## Zr [Fm-3m]
WC results
mean density of states in a window of roughly ±0.2 eV centred on EF: 1.426 states/eV per atom
mean Fermi velocity ⟨vF⟩: 5.094 10⁵ m/s
unscreened plasma energy averaged over polarisation directions: 6.872 eV
direction-averaged ρλ: 5.700 10⁻¹⁶ Ω m²

## hexagonal MgPt [P-6m2], lattice parameters set to LiPt values
DFT (PBE) results
mean density of states in a window of roughly ±0.2 eV centred on EF: 0.465 states/eV per atom
mean Fermi velocity ⟨vF⟩: 7.996 10⁵ m/s

## cubic LuLi [Pm-3m], lattice parameters set to LuAu values
PBE+D3(BJ) results
mean density of states in a window of roughly ±0.2 eV centred on EF: 0.995 states/eV per atom
mean Fermi velocity ⟨vF⟩: 3.247 10⁵ m/s
unscreened plasma energy averaged over polarisation directions: 3.980 eV
direction-averaged ρλ: 11.91 10⁻¹⁶ Ω m²

## TiAlCu2 [P4mm]
LDA (VWN) results
mean density of states in a window of roughly ±0.2 eV centred on EF: 0.633 states/eV per atom
mean Fermi velocity ⟨vF⟩: 3.749 10⁵ m/s

## hcp Mg [P6_3/mmc]
DFT (PBE) results
mean density of states in a window of roughly ±0.2 eV centred on EF: 0.417 states/eV per atom
mean Fermi velocity ⟨vF⟩: 9.952 10⁵ m/s
unscreened plasma energy averaged over polarisation directions: 7.743 eV
Drude ħω_p (ab-plane component): 7.596 eV
free-carrier plasma energy in the c direction: 8.027 eV
direction-averaged ρλ: 9.412 10⁻¹⁶ Ω m²

## D022 TiAl3 [I4/mmm], -0.8% uniaxial strain along [001]
DFT (PBE) results
mean density of states in a window of roughly ±0.2 eV centred on EF: 0.454 states/eV per atom
mean Fermi velocity ⟨vF⟩: 4.467 10⁵ m/s
strain energy: 0.775 meV atom⁻¹
uniaxial stress (+ tensile, − compressive): -1.669 GPa

## face-centered cubic Ti, +0.8% isotropic strain within the (111) plane
optB86b-vdW results
mean density of states in a window of roughly ±0.2 eV centred on EF: 1.702 states/eV per atom
mean Fermi velocity ⟨vF⟩: 3.466 10⁵ m/s
unscreened plasma energy averaged over polarisation directions: 5.905 eV
Drude ħω_p (ab-plane component): 5.930 eV
free-carrier plasma energy in the c direction: 5.854 eV
direction-averaged ρλ: 5.363 10⁻¹⁶ Ω m²
experiment: unstrained Ti (P63/mmc): plasma energy 2.52 eV (Drude fit by eye to infrared optical constants)

## sudburyite (PdSb) [P63/mmc], +1% biaxial strain in the (0001) plane
DFT-LDA results
mean density of states in a window of roughly ±0.2 eV centred on EF: 0.467 states/eV per atom
mean Fermi velocity ⟨vF⟩: 7.860 10⁵ m/s
strain energy: 2.225 meV atom⁻¹
half-trace of the in-plane stress tensor (compression negative): 1.586 GPa

## LuB2 [P6/mmm], on the lattice of MgB2
LDA (VWN) results
mean density of states in a window of roughly ±0.2 eV centred on EF: 0.289 states/eV per atom
mean Fermi velocity ⟨vF⟩: 6.917 10⁵ m/s

## trigonal HfWVC3 [P3m1]
PW91 results
mean density of states in a window of roughly ±0.2 eV centred on EF: 0.461 states/eV per atom

## tetragonal Ni2TlS2 [I4/mmm]
SCAN results
mean density of states in a window of roughly ±0.2 eV centred on EF: 0.860 states/eV per atom

## cubic TiNi2Pt [Fm-3m]
DFT-LDA results
mean density of states in a window of roughly ±0.2 eV centred on EF: 0.705 states/eV per atom
mean Fermi velocity ⟨vF⟩: 2.709 10⁵ m/s

## tetragonal Nb2W2C3 [I4/mmm]
DFT (PBE) results
mean density of states in a window of roughly ±0.2 eV centred on EF: 0.531 states/eV per atom

## L12 TiZn3
DFT (PBEsol) results
mean density of states in a window of roughly ±0.2 eV centred on EF: 0.767 states/eV per atom
mean Fermi velocity ⟨vF⟩: 3.661 10⁵ m/s
GH: 49.81 GPa
Young's modulus (Voigt–Reuss–Hill average): 130.6 GPa
C11: 143.8 GPa
C12: 100.5 GPa

## hR3-CaSi2, at 1 GPa
r2SCAN meta-GGA results
mean density of states in a window of roughly ±0.2 eV centred on EF: 0.190 states/eV per atom
mean Fermi velocity ⟨vF⟩: 4.010 10⁵ m/s

## hcp Y
AM05 results
mean density of states in a window of roughly ±0.2 eV centred on EF: 1.927 states/eV per atom
mean Fermi velocity ⟨vF⟩: 2.819 10⁵ m/s
unscreened plasma energy averaged over polarisation directions: 4.102 eV
Drude ħω_p (ab-plane component): 3.441 eV
free-carrier plasma energy in the c direction: 5.176 eV
direction-averaged ρλ: 10.17 10⁻¹⁶ Ω m²